DFT results

monoclinic Dy2Co3Si5 (space group C2/c, #15) | DFT (r2SCAN) | C11 290 GPa | C12 114 GPa | C13 69.9 GPa | C22 258 GPa | C23 91.2 GPa | C33 263 GPa
tetragonal VMnRu (space group I4mm, #107) | DFT (r2SCAN) | reflectivity at 450 nm 62 % | reflectivity at 550 nm 58 % | reflectivity at 633 nm 62 % | reflectivity at 650 nm 62 %
monoclinic CsNiPdF6 (space group C2, #5) | r2SCAN+U | V/N 18 Å³/atom
Cs2LiNp3O12 (space group R-3m) | DFT (r2SCAN) | energy offset between the first and second valence bands 0.26 eV
tetragonal Ba2ScHO3 (space group I4mm, #107) | DFT (r2SCAN) | H 1s PDOS per atom integrated over occupied states 1.6 | VBM-referenced center of mass of the occupied H 1s partial DOS -1.08 eV
orthorhombic HfPtZn2 (space group Cmcm, #63) | DFT (r2SCAN) | D(EF) 0.28 per eV per atom
cubic Sr6Si2NF (space group Fm-3m, #225) | r2SCAN+rVV10 | V/N 26 Å³/atom
Mg8Rh2Ga (space group C2/m) | DFT (r2SCAN) | distance between the nearest magnesium and rhodium atoms 2.65 Å | distance between the nearest magnesium and gallium atoms 2.81 Å
hexagonal scandium monoxide (space group P6_3/mmc, #194) | DFT (r2SCAN) | reflectivity at 450 nm 43 % | reflectivity at 550 nm 51 % | reflectivity at 633 nm 52 % | reflectivity at 650 nm 53 %
tetragonal Ti3FeCo2 (space group P4/mmm, #123) | DFT (r2SCAN) | V/N 13 Å³/atom
cubic Pd5Se8 (space group F-43m, #216) | DFT (r2SCAN) | ε2 at 3 eV excluding the intraband (Drude) term 13 | ε2 at 5 eV excluding the intraband (Drude) term 3.7
tetragonal Pd3Pt2Ag (space group P4/mmm, #123) | DFT (r2SCAN) | Bader partial charge averaged over Pd sites 0.05 e | Bader partial charge averaged over Pt sites -0.13 e | Bader partial charge averaged over Ag sites 0.12 e
orthorhombic Cs2CeBr5 (space group Pnma, #62) | r2SCAN+U | distance between the nearest cerium and bromine atoms 2.93 Å | distance between the nearest cesium and bromine atoms 3.59 Å
hexagonal Tb5NiPb3 (space group P6_3/mcm, #193) | DFT (r2SCAN) | D(EF) 0.78 per eV per atom
trigonal FePdSbO6 (space group P-31c, #163) | r2SCAN+U | C11 362 GPa | C12 148 GPa | C13 132 GPa | C33 218 GPa | C44 103 GPa | C15 -19.2 GPa
monoclinic KAu3Si2 (space group C2/m, #12) | DFT (r2SCAN) | interband absorption edge 0.37 eV | solar absorptivity of the opaque material 54 % | visible light transmittance of a 10 nm film 26 % | spectral extent of optical hyperbolicity 0.00 eV | average interband ε₂ between 800 and 2500 nm 12
tetragonal MgPt7Sb2 (space group I4/mmm, #139) | DFT (r2SCAN) | spectral extent of optical hyperbolicity 0.00 eV | average interband ε₂ between 800 and 2500 nm 36
tetragonal Yb2CoH5 (space group I4mm, #107) | hybrid DFT (HSE06) | calculated energy band gap 0.7 eV
tetragonal Cu2PdGe (space group I-4m2, #119) | DFT (r2SCAN) | Bader partial charge averaged over Cu sites 0.15 e | Bader partial charge averaged over Pd sites -0.42 e | Bader partial charge averaged over Ge sites 0.12 e
tetragonal CePt3B (space group P4mm, #99) | DFT (r2SCAN) | shear modulus 65.3 GPa | Young's modulus E 175 GPa | Poisson ratio 0.34 | D_calc 14.9 g/cm3 | bulk modulus under hydrostatic loading 177 GPa | universal anisotropy 0.36; vs experiment: bulk modulus 155 GPa (synchrotron powder XRD in a diamond anvil cell with He)
tetragonal Pd9Ge2Bi (space group P4/mmm, #123) | DFT (r2SCAN) | shear modulus 47.5 GPa | Young's modulus E 130 GPa | Poisson ratio 0.37 | D_calc 11.6 g/cm3 | bulk modulus under hydrostatic loading 162 GPa | universal anisotropy 0.27
rhombohedral CsBiMn2Br8 (space group R32, #155) | r2SCAN+U+rVV10 | distance between the nearest manganese and bromine atoms 2.43 Å | distance between the nearest bismuth and bromine atoms 2.89 Å | distance between the nearest cesium and bromine atoms 3.90 Å
tetragonal LaIrPdSi2 (space group I-4m2, #119) | DFT (r2SCAN) | EFG Vzz (La) -3.96 ×10²¹ V/m² | asymmetry parameter η of the La EFG tensor 0.00 | magnitude of the La quadrupole coupling constant 19.7 MHz | highest La NQR frequency 4.23 MHz | EFG Vzz (Pd) 1.77 ×10²¹ V/m² | asymmetry parameter η of the Pd EFG tensor 0.00
hexagonal RbScSe2 (space group P6_3/mmc, #194) | r2SCAN+rVV10 | EFG Vzz (Rb) -7.73 ×10²¹ V/m² | asymmetry parameter η of the Rb EFG tensor 0.00 | magnitude of the Rb quadrupole coupling constant 24.9 MHz | highest Rb NQR frequency 12.5 MHz | EFG Vzz (Sc) 0.28 ×10²¹ V/m² | asymmetry parameter η of the Sc EFG tensor 0.00